{"compound": "CuAu-I ordered InGaAs2", "space_group": "P-4m2", "method": "r2SCAN", "calculated band gap [eV]": 0.3, "expt.": "Ga0.5In0.5As (alloy, F-43m): band gap = 0.81 eV"}
{"compound": "δ-MoN", "space_group": "P6₃mc", "system": "under biaxial strain of -2% in the (0001) plane", "method": "PBE", "calculated band gap [eV]": 0.0, "expt.": "unstrained MoN (hexagonal, ordered, P63mc): band gap = 0 eV (a metal, no gap)"}
{"compound": "BiCu₄LiO₄", "space_group": "C2", "method": "PBEsol", "calculated band gap [eV]": 0.8}
{"compound": "In2TeSe", "system": "sheet, +2% uniaxial strain in its plane, at right angles to a shortest lattice vector", "method": "HSE06", "calculated band gap [eV]": 1.8}
{"compound": "TeCl₂", "space_group": "P4₂/mnm", "method": "HSE06@PBE", "calculated band gap [eV]": 1.7}
{"compound": "NaAuRe2O8", "space_group": "I-4", "method": "PBEsol", "calculated band gap [eV]": 1.1}
{"compound": "ZnCl₂", "system": "isolated sheet, strained +2% along both in-plane axes", "method": "HSE06@PBE", "calculated band gap [eV]": 5.8}
{"compound": "ZnHgMgTe₃", "space_group": "P3m1", "method": "r2SCAN", "calculated band gap [eV]": 0.8}
{"compound": "ordered Ba₀.₅Sr₀.₅ZrO₃", "space_group": "P4/mmm", "method": "PBEsol", "calculated band gap [eV]": 3.2}
{"compound": "HfCd₂Li₄GeS₈", "space_group": "Pm", "system": "0.5 GPa", "method": "PBE", "calculated band gap [eV]": 2.5}
{"compound": "LaNiAl2", "space_group": "Cmmm", "system": "-0.75% biaxial strain in the (001) plane", "method": "PBEsol", "calculated band gap [eV]": 0.0}
{"compound": "ordered In₀.₁₂₅Ga₀.₈₇₅Se₀.₅S₀.₅", "space_group": "Cm", "system": "under uniaxial strain of +2% in the [010] direction", "method": "r²SCAN+D3(BJ)", "calculated band gap [eV]": 1.3}
{"compound": "W₂CaPbS₆", "space_group": "P4/mmm", "method": "LDA", "calculated band gap [eV]": 0.0}
{"compound": "Cd7ZnSe8", "space_group": "P3m1", "method": "r2SCAN", "calculated band gap [eV]": 1.1}
{"compound": "ordered LiTa₀.₅Nb₀.₅O₃", "space_group": "C2/c", "method": "PBE", "calculated band gap [eV]": 3.8}
{"compound": "HfAuAl", "space_group": "F-43m", "method": "HSE06", "calculated band gap [eV]": 1.0}
{"compound": "Ga3InO6", "space_group": "Cm", "system": "at 5 GPa", "method": "HSE06@PBE", "calculated band gap [eV]": 3.5, "expt.": "In0.5Ga1.5O3 (alloy, monoclinic beta-Ga2O3 type (dominant), C2/m): band gap = 4.55 eV (film)"}
{"compound": "3R-WS2", "space_group": "R3m", "method": "PBE0@PBE", "calculated band gap [eV]": 2.0, "expt.": "optical gap = 2.07 eV (3R)"}
{"compound": "SnKF₃", "space_group": "Pm-3m", "method": "PBE", "calculated band gap [eV]": 1.7}
{"compound": "AlSrGeH", "space_group": "P3m1", "method": "HSE06@PBE", "calculated band gap [eV]": 1.2}
{"compound": "Au2InGaO4", "space_group": "C2/m", "method": "PBEsol", "calculated band gap [eV]": 0.0}
{"compound": "ordered Ga₀.₅Al₁.₅O₃", "space_group": "R3", "method": "HSE06@PBE", "calculated band gap [eV]": 7.1, "expt.": "Ga0.5Al1.5O3 (alloy, R-3c): band gap = 7.88 eV (film, XPS energy-loss onset)"}
{"compound": "TiCaCl₅", "space_group": "C2/c", "system": "under uniaxial strain of +0.75% in the [001] direction", "method": "PBEsol", "calculated band gap [eV]": 0.0}
{"compound": "LaYH6O6", "space_group": "P-6", "system": "+1.2% biaxial strain in the (0001) plane", "method": "HSE06@PBE", "calculated band gap [eV]": 5.5}